formula  space group  case  method  result  experimental value
ZrVC2  R-3m  (10-14) surface  DFT-r2SCAN  vacuum work function 3.75 eV  -
Hf2Si  I4/mcm  (332) surface  r2SCAN+rVV10  vacuum work function 4.16 eV  -
HfBi  Cmcm  (041) surface  DFT-r2SCAN  vacuum work function 4.13 eV  -
Ba8HfTi7O24  I4mm  -  DFT-HSE06  E_f -3.25 eV/atom  -
CaHfN2  R-3m  -  r2SCAN+rVV10  magnetization M 0.00 μB per atom  -
Li5InS4  P21/m  -  r2SCAN+rVV10  elastic shear modulus 17 GPa; modulus of elasticity in tension 45 GPa  -
SrCa3O4  Cmmm  (021) surface  DFT-r2SCAN  VBM depth below vacuum 4.02 eV  -
Cs3AuGe4  Pmmn  -  DFT-r2SCAN  E_f -0.34 eV/atom  -
LiTiO2  Fd-3m  -  DFT-r2SCAN  max. atomic moment 0.51 μ_B; J_s 0.00 T; magnitude of the spin polarization at the Fermi level 0.00 %; min(E_non-FM) − E_FM -8 meV per magnetic atom  -
Ce3Ga  Pm-3m  (111) surface  DFT-r2SCAN  vacuum work function 3.15 eV  -
Zn3BeS4  I-42m  temperature: 300  DFT-r2SCAN  r2SCAN Boltzmann-transport lattice thermal conductivity κ_l along the best-conducting direction at 300 K 19.63 W/m-K; κ_L (avg., isotopically pure, 300 K, r2SCAN-BTE) 20.04 W/m-K; four-phonon (4ph) share of scattering among the phonons responsible for heat transport at 300 K from the Peierls–Boltzmann equation in r2SCAN 9.5 %; phonon mean free path at 50% cumulative lattice thermal conductivity at 300 K (BTE, r2SCAN) 244.2 nm; κ_ph,a (300 K, r2SCAN BTE) 18.46 W/m-K; r2SCAN lattice thermal conductivity κ_L in the b direction at 300 K from the phonon Boltzmann equation 18.46 W/m-K  -
MgCdTe2  P-4m2  -  r2SCAN+rVV10, for one domain at 0 K  magnitude of the longitudinal piezoelectric coefficient d_33 along c 0.0 pC/N  -
Zr3O  Cmmm  -  DFT-r2SCAN  mean atomic volume 17.8 Å3/atom  Zr3O (R-3c): volume 17.83 Å³/atom (diffraction)
epsilon-Cu3Sn  Pmmn  -  Ziman's formula (on r2SCAN's electron-phonon coupling, with PBEsol's spin-orbit correction)  r2SCAN phonon-limited temperature coefficient of resistivity α at 300 K with any correction for spin-orbit coupling 0.350 % per K  -
CaLaMgTaO6  Pc  -  fully quasi-harmonic phonons in HSE06 (with r2SCAN's k-mesh correction)  mean linear thermal expansivity at T = 300 K from fully quasi-harmonic HSE06 phonons 9.5 ppm/K  -
Hf3Zr2Si4  P41212  (110) surface  DFT-r2SCAN  vacuum work function 4.34 eV  -